Calculated properties

PET-MAD-S 1.6+D3(BJ) (machine-learned potential) predicts that monoclinic As2Te3 has an atomic volume of 29.3 Å³/atom. In the lab, As2Te3 (C2/m) shows a volume of 28.47 Å³/atom (diffraction).
PBEsol predicts that Na2CuAg3Cl6 (space group C2) has a lattice parameter a of 12.57 angstrom, a b of 6.023 angstrom, a c-axis lattice parameter of 8.144 angstrom, a crystallographic density D_x of 3.574 g/cm3, an average distance from each atom to its closest neighbor of 2.453 angstrom and a cell angle beta (conventional cell) of 103.3 deg.
SevenNet-l3i5 (machine-learned potential) predicts that rhombohedral Bi2Sn3Sb6 (space group R3m, no. 160) has an atomic volume of 31.9 Å³/atom.
PBEsol+U gives hexagonal ScSi2 (space group P6/mmm, no. 191) (on the lattice of YSi2) a lowest ω_opt(Γ) (< 0 if imaginary) of 65.62 1/cm.
r2SCAN predicts that orthorhombic Ti2Al (space group Immm, no. 71) has a D(E) averaged from about 0.2 eV below to about 0.2 eV above E_F of 0.666 states/eV per atom, a mean Fermi velocity ⟨v_F⟩ of 2.637 10⁵ m/s, a Drude plasma energy ħω_p averaged over directions of 3.206 eV and a direction-averaged resistivity scaling figure of merit (ρ_0λ) of 19.94 10⁻¹⁶ Ω m².
r2SCAN+rVV10 gives trigonal Si5C (space group P3m1, no. 156) (on the lattice of Ge5C) a D(E) averaged from about 0.2 eV below to about 0.2 eV above E_F of 0.050 states/eV per atom.
r2SCAN0 gives rhombohedral CsYIn2I6 (space group R3, no. 146) a theoretical band gap E_g of 3.57 eV.
HSEsol gives cubic Mo2NiGa (space group F-43m, no. 216) a lowest ω_opt(Γ) (< 0 if imaginary) of 156.1 1/cm.